DFT results

crystal  symmetry  case  theory  remark  atomic volume [Å³ per atom]  measured
Al2PAs  P3m1  -  r2SCAN  -  21.7  -
scandium tantalate  P-4m2  -  PBE  -  10.8  -
CoFe5Se6  P-3m1  -  MACE-MPA-0 (machine-learned potential)  -  15.8  -
ordered Cd0.5Zn0.5S0.5Se0.5  Pmm2  -1.6% strain applied along the [001] axis  Stillinger-Weber (force field)  -  23.6  -
Fe3Co  Cmmm  -  SevenNet-l3i5 (machine-learned potential)  -  11.2  -
X1-LSO  -  -2.25% equibiaxial strain in (001)  PET-OMat-S (machine-learned potential)  -  12.1  unstrained Lu2SiO5 (P21/c): volume = 12.04 Å³/atom (diffraction)
hexagonal zinc telluride  P6_3mc  +3% equibiaxial strain in (0001)  bond-order (force field)  -  28.4  unstrained ZnTe (P63mc): volume = 27.59 Å³/atom (diffraction)
Nb4S7Se  Cm  -  PBE+D3(BJ)  -  19.1  -
Fe6CoNi5  P4/mmm  +3% biaxial strain in the (001) plane  MEAM (force field)  -  11.8  -
O5Sc2Zn2  P6_3/mmc  -  MACE-MPA-0 (machine-learned potential)  -  12.6  -
Cl6MnPb  Pmma  -  optB88-vdW  -  27.0  -
LuO7ScSi2  C2  -  PBE  -  12.3  -
BaCsI3  Pnma  -2.25% strain applied along the [001] axis  r2SCAN  -  50.3  -
Bi2SbSe3  P3m1  -  PBE+D3(BJ)  -  28.3  -
ferroelectric orthorhombic hafnium oxide  -  -1% equibiaxial strain in (001)  PBE  -  11.1  unstrained HfO2 (P21/c): volume = 11.53 Å³/atom (diffraction)
CuPt  Pm-3m  -  LDA  -  12.8  -
tin dioxide  P3_221  -  PBE  -  18.5  SnO2 (P42/mnm): volume = 11.92 Å³/atom (diffraction)
ordered In0.2Ga0.8Sb  R3m  -1% strain applied along the [0001] axis  PBEsol  -  29.6  -
Sr2HfRuO6  P4/mmm  -  PBE  -  13.3  -
ordered Ba0.5Sr0.5Hf0.5Zr0.5O3  F-43m  -  PBE  -  14.7  -
AlCNb2 MAX phase  -  -  LDA  -  14.1  -
AlB3N4  Pmm2  -  SevenNet-0+D3(BJ) (machine-learned potential)  doubtful: it relaxed to a cell whose proportions differ from the given one's by over 8%  9.2  -
ordered Mg0.2Zn0.8O  P6_3mc  -  PBEsol  -  11.9  -
beta-lithium aluminide  Fd-3m  at p = 5 GPa  PBEsol  -  14.6  -
Ti5CoAl10  P4mm  -  PBEsol  -  15.1  -
nickel  -  -  RPBE  -  11.2  volume = 10.94 Å³/atom (293 K, diffraction)
ordered Sn1.5Ge2.5C  Imm2  +1.5% equibiaxial strain in (001)  PBE  -  22.3  -
B1 vanadium carbide  -  +1% equibiaxial strain in (001)  SCAN  -  9.0  unstrained VC (Fm-3m): volume = 9.14 Å³/atom (diffraction)
CuCo2Ni  I4/mmm  -  PBE  -  11.2  -
ZrNiGe2  Pmn21  -  MACE-MPA-0 (machine-learned potential)  -  16.4  -
Ba2F8PbSn  P4mm  -  PBE+D3(BJ)  -  17.8  -
ordered Li2Mg0.5Zn0.5Si0.5Ge0.5O4  Pm  at p = 6 GPa  rigid-ion Morse (force field)  -  10.1  -